Q: What does optB86b-vdW give for LiSbO3 [R-3]?
A: The volume is 11.5 A^3/atom.
When LiSbO3 (Pnna) is measured, the volume is 10.78 Å³/atom (diffraction).

Task: estimate the r2SCAN result for AcCaPt$_4$ [F$\bar{4}$3m, No. 216].
Answer: net magnetic moment μ 0.00 μB/atom

Q: What does r2SCAN give for S$_4$N$_2$ (tetrasulphur dinitride) [P4$_2$nm, No. 102]?
A: The shear modulus is 6 GPa and the Young's modulus is 14 GPa.

Task: estimate the Boltzmann equation in r2SCAN result for NdO$_8$P$_2$Sc [I$\bar{4}$m2, No. 119].
Answer: relative coherence contribution to the lattice thermal conductivity at 300 K (BTE, r2SCAN) 11.01 %, lattice thermal conductivity anisotropy ratio κ$_{max}$/κ$_{min}$ at 300 K (BTE, r2SCAN) 1.06, smallest principal value of the lattice thermal conductivity tensor at 300 K from the Boltzmann transport equation with r²SCAN 3.88 W/m·K, mean ratio of phonon line width to phonon frequency at 300 K (DFT-BTE, r2SCAN) 2.53 %, Tr(κ$_L$)/3 at 300 K from DFT (r2SCAN) and the Boltzmann transport equation 3.97 W/m·K and r²SCAN κ$_l$,avg at T = 300 K and grain size d = 20 nm 2.44 W/m·K

Task: estimate the r2SCAN+DMFT at 600 K with a fixed double counting, paramagnetic, from the conductivity under 0.5 eV result for Al$_2$B$_2$Mn$_3$ [Cmmm, No. 65].
Answer: effective plasma frequency ω$_p$ from the DMFT optical spectral weight below 0.5 eV 3.26 eV

Q: What does vdW-DF-cx give for Te$_5$Ti [Cmcm, No. 63]?
A: The net magnetic moment μ is 0.00 μB/atom.

Task: estimate the r2SCAN, with independent particles result for C$_3$Ho$_2$Ta$_2$ [C2/m, No. 12].
Answer: k$_{film}$(193 nm) 1.69, refractive index n of the film at 193 nm 2.03 and layer thickness d (OD = 3, λ = 193 nm) 63 nm

Q: What does r2SCAN give for SrRuO3 [Pnma]?
A: The net magnetic moment μ is 0.40 μB/atom.
In the lab, it shows a saturation moment per atom of 0.32 μB (GdFeO3-type orthorhombic perovskite, approximate).

Task: estimate the r2SCAN result for Al$_5$CuPdSr [P4mm, No. 99].
Answer: B$_0$ 81 GPa

Task: estimate the r2SCAN+rVV10 result for Ba$_2$Bi$_4$Cd$_3$ [Cmce, No. 64].
Answer: B$_0$ 41 GPa

Q: What does r2SCAN+rVV10, averaged at 300 K give for caesium silver antimony bromide double perovskite?
A: The average hole effective mass is 0.36 m₀.

Q: What does r2SCAN give for Fe$_5$Pt [Cmmm, No. 65]?
A: The B$_0$ is 195 GPa.

Q: What does r2SCAN give for Ni4AlSi3 [R3]?
A: The α$_V$/3 at 300 K (r2SCAN, full QHA) is 12.4 ×10⁻⁶ K⁻¹ and the fraction of the positive contribution to thermal expansion canceled by modes with negative Grüneisen parameters at 300 K (r2SCAN) is 0.00 %.

Task: estimate the r2SCAN result for sulvanite-type copper tantalum selenide.
Answer: ε$_{elec}$ from r2SCAN 6.80

Task: estimate the strained cells' stresses (r2SCAN) result for MgSb$_2$O$_6$ (magnesium antimonate) [P4$_2$/mnm, No. 136].
Answer: input longitudinal modulus for the AMSET calculation 330 GPa

Q: What does r2SCAN give for ZnSe [P63mc]?
A: The shear modulus is 30 GPa and the Young's modulus is 78 GPa.
When ZnSe (F-43m) is measured, the shear modulus is 29.1 GPa and the Young's modulus is 69 GPa.